Calculated properties

r2SCAN meta-GGA predicts that double perovskite Ca2ScSbO6 has an εs of 17.8. r2SCANh gives rhombohedral strontium thorium nitride (SrThN2) (R-3m) an εs of 54.8. r2SCAN meta-GGA gives trigonal barium zinc oxide (BaZnO2) (P3_121) an εs of 13.6. r2SCANh gives adamite (Zn2(AsO4)(OH)) an εs of 7.7. r2SCAN meta-GGA gives rhombohedral ScAsO3 (R3m) an εs of 9.3. r2SCAN meta-GGA gives orthorhombic barium copper scandium sulfide (BaCuScS3) (Cmcm) an εs of 17.5. r2SCAN+rVV10 gives monoclinic Na4PbSi2Se6 (C2) an εs of 12.4. r2SCANh predicts that tetragonal silver magnesium gallium sulfide (AgMg2GaS4) (I-42m) has an εs of 7.1. B3LYP predicts that tetragonal barium hafnium oxide (Ba2HfO4) (I4/mmm) has an εs of 32.5. r2SCANh gives Ga2AlN3 (Imm2) an εs of 8.9. r2SCANh gives RbScO2 (P63/mmc) an εs of 15.5. As measured, CuGaS2 (I-42d) has a static permittivity of 7.6. r2SCAN meta-GGA predicts that chalcopyrite CuGaS2 has an εs of 9.7. r2SCAN meta-GGA gives trigonal La2SeS2 (P-3m1) an εs of 16.8. Measurements on ZnSe (F-43m) find a static permittivity of 9.2 (zincblende). r2SCAN meta-GGA gives cubic ZnSe an εs of 9.5. r2SCAN meta-GGA gives orthorhombic MgScO(BO3) (Pnma) an εs of 11.1. PBE0 predicts that tetragonal silver gold fluoride (AgAuF4) (I4/mcm) has an εs of 5.8. r2SCAN+rVV10 predicts that tetragonal In2GeS (I-42d) has an εs of 16.8. In experiments on Ag2MoO4 (Fd-3m), the static permittivity is 8.08 (ceramic, microwave, sintered at 450 C). r2SCAN meta-GGA gives cubic Ag2MoO4 an εs of 10.0. r2SCANh gives rhombohedral potassium indium oxide (KInO2) (R-3m) an εs of 9.5. r2SCAN+rVV10 gives CuPt-ordered GaAlAs2 (R3m) an εs of 11.7. r2SCAN+rVV10 predicts that tetragonal MgGeAs2 (I-42d) has an εs of 12.0. Measurements on Ca2CoSi2O7 (P-421m) find a static permittivity of 12.44 (in the basal plane, two-terminal capacitance at 1 MHz). r2SCAN+U, with HSE06's ε∞ gives Co-åkermanite (Ca2CoSi2O7) an εs of 11.2. r2SCANh predicts that monoclinic lanthanum bismuth oxide (La2Bi4O9) (C2) has an εs of 37.0. PBE0 predicts that orthorhombic strontium scandium oxide (SrSc2O4) (Cmcm) has an εs of 20.2.